DFT results

According to WC, NaCl-type strontia ([001]–[110] shear strain: +3.6%) (remark: without LO-TO splitting) has a top optical phonon of 221 cm-1. In the lab, unstrained SrO (Fm-3m) shows a highest zone-centre phonon of 224 cm⁻¹.
According to HSE03, Ti5Pd (space group Cmmm) (remark: without LO-TO splitting) has a top optical phonon of 284 cm-1.
At the PET-OMAD-S (machine-learned potential) level, beta-SrBr2 (space group Fm-3m) (remark: without LO-TO splitting) shows a top optical phonon of 110 cm-1.
According to MACE-MPA-0 (machine-learned potential), TaMn4Ru (space group #216) ((111) biaxial strain, ε = -2%) (remark: without LO-TO splitting) has a top optical phonon of 177 cm-1.
According to MACE-MPA-0 (machine-learned potential), Na2HfTeO6 (space group #148) (remark: without LO-TO splitting) has a top optical phonon of 779 cm-1.
At the r2SCAN level, Ti2ZrNi4Sb4 (space group #121) (remark: without LO-TO splitting) shows a top optical phonon of 272 cm-1.
According to r2SCAN, ScZr2MgN (space group P4/mmm) (remark: without LO-TO splitting) has a top optical phonon of 515 cm-1.
According to PBEsol, W2GaC (space group #194) (under 6 GPa) (remark: without LO-TO splitting) has a top optical phonon of 677 cm-1.
At the PBEsol level, barium triselenide (BaSe3) (space group #113) (remark: without LO-TO splitting) shows a top optical phonon of 242 cm-1.
At the PBEsol level, InAlBP3 (space group #156) (remark: without LO-TO splitting) shows a top optical phonon of 700 cm-1.
According to PBEsol, Ga2MoWO8F2 (space group P-4m2) (+0.8% uniaxial strain along [100]) (remark: without LO-TO splitting) has a top optical phonon of 1000 cm-1.
According to LDA, TlAsS2 (space group #160) (remark: without LO-TO splitting) has a top optical phonon of 271 cm-1.
According to PBEsol, CdN6 (space group C2) (at 15 GPa) (remark: without LO-TO splitting) has a top optical phonon of 2236 cm-1.
According to HSE06, Sc2Sn (space group #194) (remark: without LO-TO splitting) has a top optical phonon of 246 cm-1.
At the HSE06 level, Cs2SrF4 (space group #139) ((001) biaxial strain, ε = -1%) (remark: without LO-TO splitting) shows a top optical phonon of 370 cm-1.
According to r2SCAN, Ru2C (space group #58) (at the lattice parameters of Co2C) (remark: without LO-TO splitting) has a top optical phonon of 958 cm-1.